DFT results

Q: What does PET-OMat-S (machine-learned potential) give for CaHfIrAl (No. 216)?
A: The longitudinal sound velocity v_l (polycrystalline) is 4.237 km s⁻¹, the polycrystalline shear wave velocity is 2.142 km s⁻¹ and the Debye temperature from elastic wave velocities is 271.8 K.

Q: What does DFT (PBEsol) give for NaCl-type CsF?
A: The longitudinal sound velocity v_l (polycrystalline) is 2.916 km s⁻¹, the polycrystalline shear wave velocity is 1.515 km s⁻¹ and the Debye temperature from elastic wave velocities is 169.5 K.
Experimentally, it has a Debye temperature of 245 K (from measurements near half the Debye temperature).

Q: What does DFT (PBEsol) give for ScVB4 (No. 71)?
A: The longitudinal sound velocity v_l (polycrystalline) is 11.35 km s⁻¹, the polycrystalline shear wave velocity is 7.469 km s⁻¹ and the Debye temperature from elastic wave velocities is 1189 K.

Task: estimate the DFT (PBEsol) result for Pt2CuAl (No. 139).
Answer: longitudinal sound velocity v_l (polycrystalline) 4.757 km s⁻¹, polycrystalline shear wave velocity 2.369 km s⁻¹ and Debye temperature from elastic wave velocities 331.4 K

Task: estimate the DFT (PBEsol) result for Zn4PbGeO8 (No. 216).
Answer: longitudinal sound velocity v_l (polycrystalline) 5.585 km s⁻¹, polycrystalline shear wave velocity 2.474 km s⁻¹ and Debye temperature from elastic wave velocities 370.3 K

Q: What does GFN1-xTB (tight binding) give for Al2In2NP2As (Pm)?
A: The longitudinal sound velocity v_l (polycrystalline) is 4.870 km s⁻¹, the polycrystalline shear wave velocity is 2.409 km s⁻¹ and the Debye temperature from elastic wave velocities is 291.1 K.

Task: estimate the DFT (PBEsol) result for Y2Ni2Si (No. 71).
Answer: longitudinal sound velocity v_l (polycrystalline) 5.198 km s⁻¹, polycrystalline shear wave velocity 2.642 km s⁻¹ and Debye temperature from elastic wave velocities 340.7 K

Q: What does DFT (PBEsol) give for PdPtAgGa (No. 139)?
A: The longitudinal sound velocity v_l (polycrystalline) is 4.314 km s⁻¹, the polycrystalline shear wave velocity is 2.042 km s⁻¹ and the Debye temperature from elastic wave velocities is 277.6 K.

Task: estimate the PET-OMat-S (machine-learned potential) result for Zr4N (No. 221).
Answer: longitudinal sound velocity v_l (polycrystalline) 5.561 km s⁻¹, polycrystalline shear wave velocity 2.937 km s⁻¹ and Debye temperature from elastic wave velocities 366.4 K

Q: What does PET-MAD-S 1.6 (machine-learned potential) give for Mg7In (Fm-3m)?
A: The longitudinal sound velocity v_l (polycrystalline) is 4.976 km s⁻¹, the polycrystalline shear wave velocity is 2.672 km s⁻¹ and the Debye temperature from elastic wave velocities is 313.9 K.

Q: What does HISS give for BeZnCdTe3 (Cc)?
A: The longitudinal sound velocity v_l (polycrystalline) is 3.933 km s⁻¹, the polycrystalline shear wave velocity is 2.175 km s⁻¹ and the Debye temperature from elastic wave velocities is 237.5 K.

Q: What does PET-OMAD-S (machine-learned potential) give for Ca6Mg2C (No. 225)?
A: The longitudinal sound velocity v_l (polycrystalline) is 4.836 km s⁻¹, the polycrystalline shear wave velocity is 2.775 km s⁻¹ and the Debye temperature from elastic wave velocities is 292.4 K.

Task: estimate the HISS result for Ga2Al2As3Sb (No. 5).
Answer: longitudinal sound velocity v_l (polycrystalline) 5.392 km s⁻¹, polycrystalline shear wave velocity 3.148 km s⁻¹ and Debye temperature from elastic wave velocities 360.4 K

Q: What does DFT (PBEsol) give for Al3P2As (No. 44)?
A: The longitudinal sound velocity v_l (polycrystalline) is 7.027 km s⁻¹, the polycrystalline shear wave velocity is 3.928 km s⁻¹ and the Debye temperature from elastic wave velocities is 470.2 K.

Task: estimate the DFT (PBEsol) result for Ti2NbAl9 (No. 164).
Answer: longitudinal sound velocity v_l (polycrystalline) 7.456 km s⁻¹, polycrystalline shear wave velocity 4.332 km s⁻¹ and Debye temperature from elastic wave velocities 574.3 K

Q: What does PET-MAD-S 1.6 (machine-learned potential) give for YCu4Al (No. 216)?
A: The longitudinal sound velocity v_l (polycrystalline) is 4.816 km s⁻¹, the polycrystalline shear wave velocity is 2.525 km s⁻¹ and the Debye temperature from elastic wave velocities is 343.5 K.

Task: estimate the PET-OMAD-S (machine-learned potential) result for Nb3Sb (No. 223) (at a pressure of 4 GPa).
Answer: longitudinal sound velocity v_l (polycrystalline) 5.658 km s⁻¹, polycrystalline shear wave velocity 3.080 km s⁻¹ and Debye temperature from elastic wave velocities 393.5 K
Experiment gives Nb3Sb (Pm-3n) at ambient pressure a Debye temperature of 345 K (by calorimetry).

Task: estimate the DFT (PBEsol) result for Ga5P2As2Sb (No. 44).
Answer: longitudinal sound velocity v_l (polycrystalline) 5.060 km s⁻¹, polycrystalline shear wave velocity 2.951 km s⁻¹ and Debye temperature from elastic wave velocities 344.4 K

Task: estimate the DFT (PBEsol) result for Ba2InAsO6 (Fm-3m).
Answer: longitudinal sound velocity v_l (polycrystalline) 6.140 km s⁻¹, polycrystalline shear wave velocity 3.571 km s⁻¹ and Debye temperature from elastic wave velocities 501.0 K

Q: What does revPBE0+SOC give for Ga2Al2PSb2As (No. 5)?
A: The longitudinal sound velocity v_l (polycrystalline) is 5.185 km s⁻¹, the polycrystalline shear wave velocity is 3.027 km s⁻¹ and the Debye temperature from elastic wave velocities is 340.1 K.

Task: estimate the HISS result for Mn3Si (No. 223) (remark: doubtful).
Answer: longitudinal sound velocity v_l (polycrystalline) 5.548 km s⁻¹, polycrystalline shear wave velocity 3.468 km s⁻¹ and Debye temperature from elastic wave velocities 451.2 K

Q: What does PET-OMat-S (machine-learned potential) give for CrMn2Ga (No. 225)?
A: The longitudinal sound velocity v_l (polycrystalline) is 5.692 km s⁻¹, the polycrystalline shear wave velocity is 3.138 km s⁻¹ and the Debye temperature from elastic wave velocities is 456.2 K.

Q: What does DFT (PBEsol) give for Sn3PbGe8 (No. 8)?
A: The longitudinal sound velocity v_l (polycrystalline) is 3.994 km s⁻¹, the polycrystalline shear wave velocity is 2.266 km s⁻¹ and the Debye temperature from elastic wave velocities is 250.2 K.

Q: What does rigid-ion Morse (force field) give for Ca6GeO8 (No. 225)?
A: The longitudinal sound velocity v_l (polycrystalline) is 7.601 km s⁻¹, the polycrystalline shear wave velocity is 4.368 km s⁻¹ and the Debye temperature from elastic wave velocities is 600.4 K.

Q: What does SOGGA11 give for MgCdHg2S4 (No. 6)?
A: The longitudinal sound velocity v_l (polycrystalline) is 3.579 km s⁻¹, the polycrystalline shear wave velocity is 1.892 km s⁻¹ and the Debye temperature from elastic wave velocities is 209.0 K.

Task: estimate the DFT (PBEsol) result for La2Ni2Sn (Immm).
Answer: longitudinal sound velocity v_l (polycrystalline) 3.817 km s⁻¹, polycrystalline shear wave velocity 1.793 km s⁻¹ and Debye temperature from elastic wave velocities 216.6 K

Task: estimate the DFT (PBEsol) result for VMnRu2 (No. 123).
Answer: longitudinal sound velocity v_l (polycrystalline) 6.455 km s⁻¹, polycrystalline shear wave velocity 3.411 km s⁻¹ and Debye temperature from elastic wave velocities 483.1 K

Task: estimate the DFT (PBEsol) result for Ta2Nb3W (No. 65).
Answer: longitudinal sound velocity v_l (polycrystalline) 4.587 km s⁻¹, polycrystalline shear wave velocity 1.986 km s⁻¹ and Debye temperature from elastic wave velocities 258.8 K

Task: estimate the DFT (PBEsol) result for LaAgInGa2 (No. 44).
Answer: longitudinal sound velocity v_l (polycrystalline) 4.032 km s⁻¹, polycrystalline shear wave velocity 2.168 km s⁻¹ and Debye temperature from elastic wave velocities 258.7 K

Q: What does SevenNet-l3i5 (machine-learned potential) give for Sc4Sb3Se (Pm-3m)?
A: The longitudinal sound velocity v_l (polycrystalline) is 4.445 km s⁻¹, the polycrystalline shear wave velocity is 2.440 km s⁻¹ and the Debye temperature from elastic wave velocities is 279.5 K.

Q: What does MACE-MPA-0 (machine-learned potential) give for MoNiAl2 (No. 225)?
A: The longitudinal sound velocity v_l (polycrystalline) is 6.157 km s⁻¹, the polycrystalline shear wave velocity is 3.022 km s⁻¹ and the Debye temperature from elastic wave velocities is 427.0 K.

Q: What does SevenNet-l3i5 (machine-learned potential) give for MgYPdAu (No. 216)?
A: The longitudinal sound velocity v_l (polycrystalline) is 3.223 km s⁻¹, the polycrystalline shear wave velocity is 0.714 km s⁻¹ and the Debye temperature from elastic wave velocities is 89.15 K.